Mo4Pt3Cu (Cmm2) was studied in HSE06 hybrid DFT, where its computed VBM–CBM gap equals 0.00 eV. NaLiCdO2 (C2/m) (+2.25% biaxial strain in the (001) plane, other dimensions held) was studied in GW (G₀W₀@r2SCAN), where its computed VBM–CBM gap equals 2.53 eV. Mg2AgInSe4 (I-42m) (biaxial ε∥ = +1.5%, (100) plane) was studied in r2SCAN+D3(BJ), where its computed VBM–CBM gap equals 1.58 eV. Within HSE03, fluorite-type SrCl2 (Fm-3m) (+2.4% biaxial strain in the (111) plane) is found to have a computed VBM–CBM gap of 6.27 eV. Measurements on unstrained SrCl2 (Fm-3m) find a band gap of 7.5 eV. In3AlAs4 (Pm) was studied in r2SCAN+SOC, where its computed VBM–CBM gap equals 0.54 eV. YAgSe2 (P2/m) was studied in DD-RSH-CAM+SOC, where its computed VBM–CBM gap equals 2.59 eV. B1 indium mononitride (biaxial ε∥ = -2.4%, (110) plane) was studied in DFT (PBEsol), where its computed VBM–CBM gap equals 0.16 eV. In experiments on unstrained InN (phase not stated), the band gap is 0.7 eV (approximate, revised value). Within HSE06 hybrid DFT, γ-caesium lead triiodide (Pnma) ([100] axis strained uniaxially by -1.6%) is found to have a computed VBM–CBM gap of 3.22 eV. Within TASK, AlAsSiSe (P3m1) ([11-20] axis strained uniaxially by +1%) is found to have a computed VBM–CBM gap of 1.79 eV. Within rMS-RPBEl, Sr4SbCl5 (Immm) is found to have a computed VBM–CBM gap of 1.96 eV. kesterite CZGeSe was studied in HSE06 hybrid DFT, where its computed VBM–CBM gap equals 1.15 eV. Measurements on it find a band gap of 1.38 eV (powder, diffuse reflectance). indium orthovanadate-III (under biaxial strain of +1.5% in the (100) plane, other dimensions fixed) was studied in TASK, where its computed VBM–CBM gap equals 4.03 eV. Within PBEsol+DMFT, half-Heusler VFeSb (P = 2.5 GPa) is found to have a computed VBM–CBM gap of 0.25 eV. Ba2Al6BiSb (Amm2) was studied in HISS, where its computed VBM–CBM gap equals 0.00 eV. Within DFT-LDA, RbTlI2 (R3m) is found to have a computed VBM–CBM gap of 2.50 eV. PdCu4In (F-43m) was studied in r2SCAN meta-GGA, where its computed VBM–CBM gap equals 0.00 eV.